Computed values

| formula | space group | case | functional | result | measured |
|---|---|---|---|---|---|
| InGaAl₂O₆ | Cm | - | MACE-MPA-0 (machine-learned potential) | volume 11.3 Å³/atom | - |
| cubic BaTiO<sub>3</sub> | Pm-3m | - | DFT-PBE | highest zone-centre vibration of the computed cell 706.7 cm⁻¹ | - |
| (110)-oriented Zr<sub>2</sub>PtZn surface | P4mm | 7.1 Å thick | DFT-PBEsol | mean distance to the nearest neighbour 2.705 Å; distance between the film's outermost nuclei 4.969 Å; shortest distance between two atoms 2.600 Å | - |
| (11-20)-oriented TiHfCN surface | R-3m | 4.7 Å thick | MACE-MPA-0 (machine-learned potential) | surface energy 3.03 J/m2 | - |
| LaYO2H2 | P4/nmm | - | DFT (LDA) | mean electron mass 0.81 m_e | - |
| MgZn<sub>2</sub>O<sub>3</sub> | Pmm2 | substitutional silver impurity at the zinc site (AgZn) (site 3 of 3), with 12.5% silver | DFT-HSE06 | calculated widest gap near the Fermi level 1.889 eV; calculated gap between filled and empty levels 0.000 eV; net spin moment of the cell 0.999 μB; largest spin moment on one atom 0.283 μB | MgZn2O3 (alloy, P63mc): band gap = 3.99 eV (film, optical transmission) |
| (100)-oriented orthorhombic Ni<sub>2</sub>Ge surface | - | 5.2 Å thick | DFT-PBE | density of states within about 0.2 eV of the Fermi level 0.846 states/eV per atom | - |
| CuAlTe<sub>2</sub> | R-3m | - | DFT-PBEsol | volume 21.7 Å³/atom | - |